[r2SCAN+U, with HSE06's ε∞] low-temperature orthorhombic La2NiO4: ε(0) = 30.5
[r²SCAN] TaBO4 [I41/amd]: ε(0) = 14.3
[r²SCAN] pseudowollastonite-type SrGeO3 [C2/c]: ε(0) = 8.0 [observed: SrGeO3 (perovskite, Pm-3m): static permittivity 100 (approximate, powder compact, capacitance at 100 kHz, decompressed high-pressure phase, far-IR reflectivity and capacitance)]
[HSE06] delafossite AgScO2 [R-3m]: ε(0) = 11.4
[r2SCAN+D4] As2O3 [P21]: ε(0) = 7.0 [observed: As2O3 (senarmontite type, Fd-3m): static permittivity 3.3]
[r2SCAN+rVV10] ZrMo2O8 [P-3m1]: ε(0) = 12.2
[r2SCAN+rVV10] Zn3Te2Se [Cc]: ε(0) = 10.1
[r²SCAN] Hf3SnO8 [P-1]: ε(0) = 18.9 [observed: Hf3SnO8 (alloy, Pbcn): static permittivity 13 (dielectric measurement)]
[HSE06] Ba2ZnTeO6 [Fm-3m]: ε(0) = 19.8
[r²SCAN] ordered Hf0.5Zr0.5O2 [Cmmm]: ε(0) = 29.8 [observed: Hf0.5Zr0.5O2 (alloy): static permittivity 61 (10 nm film, 1 kHz, zero bias, oxygen-deficient (0.1 s ozone dose), mixed orthorhombic/tetragonal, small-signal capacitance)]
[r²SCAN] Zn3V2O8 [Cmce]: ε(0) = 13.1
[HSE06] CaTa2O6 [Pnma]: ε(0) = 40.6 [observed: CaTa2O6 (phase not stated): static permittivity 21.2 (ceramic, microwave frequency)]
[HSE06] Ag2Ta4O11 [R-3c]: ε(0) = 74.6
[r²SCAN] ZrW2O8 [C2/m] (remark: relaxed again to a c axis 8% longer than its try's): ε(0) = 15.7
[r²SCAN] Sm3SbO7 [Cmcm]: ε(0) = 34.2
[HSE06] Ba3ZnTiWO9 [P63mc]: ε(0) = 27.3
[r²SCAN] Cs2Te4O9 [I-42d]: ε(0) = 31.1
[r²SCAN] wolframite-type ScTaO4: ε(0) = 22.4
[r2SCAN+D4] α-MoO3 [Pnma]: ε(0) = 15.1 [observed: static permittivity 17 (at 1 kHz)]
[HSE06] La2TiO5 [Pnma]: ε(0) = 26.1
[r2SCAN, with PBEsol+U's ε∞] Y3U2O10 [C2/m]: ε(0) = 73.2
[r²SCAN] ZrSiO4 [I41/amd]: ε(0) = 12.4 [observed: static permittivity 12.5 (zircon)]
[HSE06] Ba2LaSbO6 [R-3]: ε(0) = 24.0 [observed: static permittivity 15.8 (polycrystal, resonant modes of a filled microwave cavity)]
[r2SCAN+U, with HSE06's ε∞] wolframite-type MnMoO4 [P2/c]: ε(0) = 16.8 [observed: MnMoO4 (C2/m): static permittivity 9.32 (polycrystal, 97% dense, microwave dielectric measurement)]